{"compound": "Fe2ZrGe2", "space_group": "I4/mmm, tetragonal", "method": "PET-OMat-S (machine-learned potential)", "formation energy [eV/atom]": -0.3}
{"compound": "Cs2HgS2", "space_group": "C2/m, monoclinic", "method": "PBEsol", "hole mass (harmonic mean over directions) [m_e]": 1.011}
{"compound": "BaGe4O9 (barium tetragermanate)", "space_group": "P321, trigonal", "system": "biaxial ε∥ = -1.6%, (11-20) plane", "experiment": "unstrained BaGe4O9 (P3): volume = 13.17 Å³/atom (diffraction)", "method": "PBEsol", "remark": "doubtful: the cell isn't fully relaxed", "volume [Å³/atom]": 13}
{"compound": "magnesium aluminate spinel", "system": "(110) in-plane biaxial strain of -1.5%, no out-of-plane cell relaxation", "method": "HSE06", "electron effective mass [m_e]": 0.39}
{"compound": "SrLaZn2Si2", "space_group": "C2/m, monoclinic", "method": "r²SCAN", "formation energy [eV/atom]": -0.6}
{"compound": "Mg3CdHf4Co6", "space_group": "Pm, monoclinic", "method": "r²SCAN", "formation energy [eV/atom]": 0.1}
{"compound": "Fe5Ni6Ga", "space_group": "C2/m, monoclinic", "method": "HSE12s", "magnetic moment [μB/atom]": 1.7}
{"compound": "PtNi2Te3Se3", "space_group": "R3, rhombohedral", "method": "TM", "remark": "doubtful: it includes the strain energy of another functional's geometry", "formation energy [eV/atom]": -0.3}
{"compound": "MoCrIr6", "space_group": "P4/mmm, tetragonal", "method": "r²SCAN", "magnetic moment [μB/atom]": 0.3}
{"compound": "HgBe4SSe4", "space_group": "R3m", "method": "PBEsol", "volume [Å³/atom]": 18}
{"compound": "La4N2O3", "space_group": "C2/m, monoclinic", "system": "(001) in-plane biaxial strain of +2.4%, no out-of-plane cell relaxation", "method": "HSE06", "calculated smallest direct gap [eV]": 3.016, "energy relative to the unstrained cell [meV/atom]": 12.95, "mean in-plane stress, positive in tension [GPa]": 4.407}
{"compound": "Al3BAs3Sb", "space_group": "Amm2, orthorhombic", "system": "under uniaxial strain of -3% in the [001] direction", "method": "PBEsol+D3", "calculated band gap [eV]": 0.7}
{"compound": "VSeS", "space_group": "Pm, monoclinic", "system": "with the lattice vectors of TaSeS", "method": "rev-vdW-DF2", "density of states within about 0.4 eV of the Fermi level [states/eV per atom]": 0.625, "spin polarisation near the Fermi level [%]": 3.23, "largest spin moment on one atom [μB]": 0.862}
{"compound": "Fe2PdPtTe8", "space_group": "C2/m, monoclinic", "method": "LDA", "magnetic moment [μB/atom]": 0.1}
{"compound": "WGe2 (tungsten digermanide)", "space_group": "Pnma, orthorhombic", "method": "WC", "calculated band gap [eV]": 0.0}
{"compound": "Hf7AlC2N2", "space_group": "Pmm2, orthorhombic", "method": "PBEsol", "calculated band gap [eV]": 0.0}
{"compound": "Fe6CoPt2Ni3", "space_group": "P4mm", "method": "PET-OMat-S (machine-learned potential)", "remark": "without LO-TO splitting", "highest zone-center phonon [cm-1]": 270}
{"compound": "Mg2In2S3Te2", "space_group": "P-3m1, trigonal", "method": "r2SCAN+D3(BJ)", "formation energy [eV/atom]": -1.0}
{"compound": "Ca2LaIn9", "space_group": "I4/mmm, tetragonal", "system": "I4/mmm atomic arrangement with 56% mixed pairs", "method": "HSE06", "remark": "doubtful: it includes the strain energy of another functional's geometry", "formation energy [eV/atom]": -0.4}
{"compound": "Ag3Sn2Sb", "space_group": "P4/mmm", "method": "vdW-DF2", "formation energy [eV/atom]": 0.2}
{"compound": "SrY2S3", "space_group": "P-3m1", "system": "started as P-3m1 (form 2)", "method": "r2SCAN-L", "volume [Å³/atom]": 23}
{"compound": "SrZrTeO6", "space_group": "P312, trigonal", "system": "pressure: 3 GPa", "method": "r²SCAN", "volume [Å³/atom]": 14}
{"compound": "Sn2As2Te5", "space_group": "P-3m1, trigonal", "system": "P-3m1 atomic arrangement with 29% mixed pairs", "method": "rev-vdW-DF2", "calculated band gap [eV]": 0.1}
{"compound": "ordered GaTe0.625Se0.375", "space_group": "Pm, monoclinic", "system": "Pm atomic arrangement with 36% mixed pairs", "method": "LDA", "remark": "doubtful: it includes the strain energy of another functional's geometry", "formation energy [eV/atom]": -0.4}
{"compound": "Co3Mo2Al", "space_group": "P4/mmm, tetragonal", "method": "r²SCAN", "density of states within about 0.2 eV of the Fermi level [states/eV per atom]": 0.410, "shear modulus (Hill average) [GPa]": 142.6, "Young's modulus (Hill average) [GPa]": 359.9, "elastic constant C11 [GPa]": 478.3, "elastic constant C12 [GPa]": 120.6, "elastic constant C13 [GPa]": 169.2}
{"compound": "Hf3Pd4Si4", "space_group": "Immm", "method": "PBEsol", "volume [Å³/atom]": 16}
{"compound": "ZrSn2PtS8", "space_group": "P3m1, trigonal", "system": "under uniaxial strain of +2% in the [1-100] direction", "method": "rev-vdW-DF2", "remark": "doubtful", "electron effective mass [m_e]": 0.61}
{"compound": "Hf2PtNiGe2", "space_group": "R3m", "system": "on the lattice of Ti2PtNiGe2", "method": "r²SCAN", "electron effective mass [m_e]": 0.96}
{"compound": "kawazulite (Bi2Te2Se)", "system": "under uniaxial strain of -1.5% in the [1-100] direction", "method": "r2SCAN+D3(BJ)", "volume [Å³/atom]": 33}
{"compound": "K2HgGeSe4", "space_group": "I-42m", "method": "MACE-MPA-0+D3(BJ) (machine-learned potential)", "elastic constant C44 [GPa]": 5.43, "Poisson's ratio (Hill average)": 0.325, "longitudinal speed of sound in a polycrystal [km/s]": 2.784, "transverse speed of sound in a polycrystal [km/s]": 1.418, "elastic Debye temperature [K]": 157.0}
{"compound": "C6H14N4O6", "space_group": "P21/c", "system": "+1.5% biaxial strain in the (100) plane", "method": "LDA", "remark": "doubtful", "hole mass (harmonic mean over directions) [m_e]": 5.977}
{"compound": "ordered HgSe0.5Te0.5", "space_group": "I-42m, tetragonal", "method": "sX-LDA", "calculated band gap [eV]": 0.0}